DFT results

r2SCAN predicts that the HoScGa (101) surface (space group Pnma) has a workfunction of 3.26 eV.
r2SCAN gives the (11-20) surface of CdTiO3 (space group R3c) a γ_surf of 1.19 J/m2.
r2SCAN gives melilite-type Y2Be2SiO7 an electronic dielectric constant of 3.39, a lowest optical phonon frequency at Γ of 115 cm⁻¹, a top of the phonon spectrum at Γ with the LO–TO correction applied of 1101 cm⁻¹ and an average frequency of the IR-active modes of 264 cm⁻¹.
r2SCAN+rVV10 predicts that Se3S (space group P3121) has a bulk modulus of 20 GPa.
Boltzmann equation in PET-MAD, on a structure that the potential relaxed and DFT didn't gives LuY3Al2O9 (space group P21/c) (temperature: 300) a relative coherence contribution to the lattice thermal conductivity at 300 K (BTE, machine-learned potential) of 28.68 %, a 4ph share of the total scattering rate of heat-carrying phonons at 300 K (phonon BTE with an ML potential) of 4.8 %, a Λ at κ_cum/κ_L = 0.5 (MLP-based phonon BTE, 300 K) of 31.8 nm, a lattice contribution to the a-axis thermal conductivity at 300 K (MLFF + BTE) of 2.71 W/m-K, a lattice contribution to the thermal conductivity along b at 300 K (Boltzmann transport, ML interatomic potential) of 1.91 W/m-K and a c-axis lattice thermal conductivity at 300 K from the Boltzmann transport equation with a machine-learned potential of 2.07 W/m-K.
Boltzmann equation in PET-MAD, on a structure that the potential relaxed and DFT didn't predicts that CaO (calcia) (space group P63/mmc) (temperature: 300, grain: 20) has a relative coherence contribution to the lattice thermal conductivity at 300 K (BTE, machine-learned potential) of 0.42 %, a 4ph share of the total scattering rate of heat-carrying phonons at 300 K (phonon BTE with an ML potential) of 5.8 %, a Λ at κ_cum/κ_L = 0.5 (MLP-based phonon BTE, 300 K) of 78.6 nm, a lattice contribution to the a-axis thermal conductivity at 300 K (MLFF + BTE) of 33.26 W/m-K, a lattice contribution to the thermal conductivity along b at 300 K (Boltzmann transport, ML interatomic potential) of 33.26 W/m-K and a c-axis lattice thermal conductivity at 300 K from the Boltzmann transport equation with a machine-learned potential of 57.20 W/m-K. In the lab, CaO (Fm-3m) shows a thermal conductivity of 27 W/(m K) (300 K) and a thermal conductivity of 14 W/(m K) (ceramic, pore-free).
r2SCAN predicts that the (100) surface of Be2GaO2(BO3) (space group Imma) has a valence band maximum below the vacuum level of 6.97 eV.
r2SCAN predicts that TaVC2 (space group R-3m) has a theoretical density of 10.49 g/cc, an energy relative to the most stable decomposition products of 62 meV per atom and a N(E_F) of 0.35 per eV per atom.
r2SCAN gives Ba2SrOs3Ir3B6 (space group F222) a G-modulus of 67 GPa and an elastic modulus of 176 GPa.
r2SCAN gives Hf2TeO6 (space group P21/c) an electronic dielectric constant of 4.78.
r2SCAN predicts that Fe3Co4 (space group P4/mmm) has a largest local moment of 3.09 μ_B, a magnetic polarization J of 2.38 T, an absolute value of the spin polarization at E_F of 40 % and an energy of the lowest non-ferromagnetic order relative to the ferromagnetic state of 75 meV per magnetic atom.
r2SCAN predicts that K2MgGeO4 (space group Pca21) has a formation energy of -2.20 eV per atom.